First-principles data

r2SCAN meta-GGA gives a (10-10)-oriented MnCuGa surface (#194) (slab thickness = 10.6 Å) a total magnetic moment per atom of 1.24 Bohr magnetons per atom. DFT-LDA gives a (100)-oriented UCuSb2 surface (#129) (slab thickness = 6.4 Å) a total magnetic moment per atom of 0.57 Bohr magnetons per atom. DFT-LDA predicts that RhCoPt2 (#166) has a total magnetic moment per atom of 0.54 Bohr magnetons per atom. r2SCAN meta-GGA gives HfZrRuCo (#216) a total magnetic moment per atom of 0.27 Bohr magnetons per atom. r2SCAN meta-GGA predicts that a (110)-oriented Rb2RhCo2S4 surface (#69) (slab thickness = 7.4 Å) has a total magnetic moment per atom of 0.47 Bohr magnetons per atom. WC predicts that CaFeNiAs2 (I-4m2) (remark: not the ground state) has a total magnetic moment per atom of 0.42 Bohr magnetons per atom. Measurements on CaFeNiAs2 (alloy, I4/mmm) find a saturation moment per atom of 0.04 μB (1.8 K, SQUID magnetization isotherm). GGA-PBEsol predicts that Ni2AuAg3Pd6In3 (Cm) has a total magnetic moment per atom of 0.11 Bohr magnetons per atom. EV93 gives a (11-20)-oriented hexagonal Gd2O3 surface (slab thickness = 5.6 Å) a total magnetic moment per atom of 2.80 Bohr magnetons per atom. r2SCAN meta-GGA gives a (110)-oriented Fe5PtPd3Ni surface (#99) (slab thickness = 7.5 Å) a total magnetic moment per atom of 1.80 Bohr magnetons per atom. r2SCAN meta-GGA gives RhCo2NiAg2 (#1) a total magnetic moment per atom of 0.92 Bohr magnetons per atom. DFT-LDA predicts that VPtSe3Te (#6) has a total magnetic moment per atom of 0.14 Bohr magnetons per atom. r2SCAN meta-GGA predicts that WCo4 (I4/m) has a total magnetic moment per atom of 1.03 Bohr magnetons per atom. r2SCAN meta-GGA gives the (010) surface of CrZrTaC3 (Imm2) (8.9 Å film) a total magnetic moment per atom of 0.39 Bohr magnetons per atom. HSE06 hybrid DFT predicts that a (100)-oriented orthorhombic LuFeO3 surface (slab thickness = 8.3 Å) has a total magnetic moment per atom of 1.00 Bohr magnetons per atom. HISS predicts that Ti2MoMn3 (#123) has a total magnetic moment per atom of 0.11 Bohr magnetons per atom. GGA-PBEsol gives a (100)-oriented Co5Ag3 surface (#44) (slab thickness = 6.6 Å) a total magnetic moment per atom of 1.13 Bohr magnetons per atom. GGA-PBEsol gives the (0001) surface of La3Co3Sb (P63/m) (4.2 Å film) a total magnetic moment per atom of 0.00 Bohr magnetons per atom. r²SCAN+rVV10 predicts that a (010)-oriented FeNb2O6 surface (#12) (slab thickness = 7.5 Å) has a total magnetic moment per atom of 0.44 Bohr magnetons per atom. HSE06 hybrid DFT predicts that the (111) surface of Fe3As (Pm-3m) (6.2 Å film) has a total magnetic moment per atom of 2.25 Bohr magnetons per atom. GGA-PBEsol predicts that a (110) film of Mn2CoZn (about 8 Å thick, with Ge for the outermost Zn) (remark: doubtful) has a total magnetic moment per atom of 1.10 Bohr magnetons per atom. HSE06 hybrid DFT gives a (100)-oriented V2GeO6 surface (#12) (slab thickness = 20.6 Å) a total magnetic moment per atom of 0.22 Bohr magnetons per atom. GGA-PBEsol gives a (110)-oriented VIrCoAl surface (#216) (slab thickness = 6.2 Å) a total magnetic moment per atom of 0.03 Bohr magnetons per atom. r²SCAN+rVV10 predicts that a (010)-oriented Mn2Ta2O7 surface (#12) (slab thickness = 8.9 Å) (remark: not the ground state) has a total magnetic moment per atom of 0.91 Bohr magnetons per atom. HSE06 hybrid DFT gives the (001) surface of VPd2NiGe2 (P-4m2) (19.9 Å film) a total magnetic moment per atom of 0.52 Bohr magnetons per atom. v2-sregTM gives a freestanding sheet of VSb3Se8 (#166) (1-layer-thick film) a total magnetic moment per atom of 0.15 Bohr magnetons per atom. GGA-PBEsol gives the (001) surface of CrFe2Pd8 (C2/m) (11.6 Å film) (remark: not the ground state) a total magnetic moment per atom of 1.02 Bohr magnetons per atom. r2SCAN meta-GGA predicts that a (11-20) film of CuFeSb (about 8 Å thick, with Ag for the outermost Cu) has a total magnetic moment per atom of 0.95 Bohr magnetons per atom. GGA-PBEsol gives the (100) surface of Cr5Al (Cmmm) (8.2 Å film) (remark: doubtful) a total magnetic moment per atom of 0.35 Bohr magnetons per atom. HSE06+D3(BJ) predicts that a sheet of Mo2VSe5Te (Cm) (2 layers) has a total magnetic moment per atom of 0.11 Bohr magnetons per atom. GGA-PBEsol gives a (100)-oriented Fe2NiAs surface (#139) (slab thickness = 7.0 Å) a total magnetic moment per atom of 1.27 Bohr magnetons per atom. HSE06 hybrid DFT gives a (010)-oriented Cu3Nb2O8 surface (#2) (slab thickness = 14.4 Å) (remark: not the ground state) a total magnetic moment per atom of 0.23 Bohr magnetons per atom. GGA-PBEsol gives a (001)-oriented Zr2VMnGe2 surface (#115) (slab thickness = 7.1 Å) a total magnetic moment per atom of 0.18 Bohr magnetons per atom.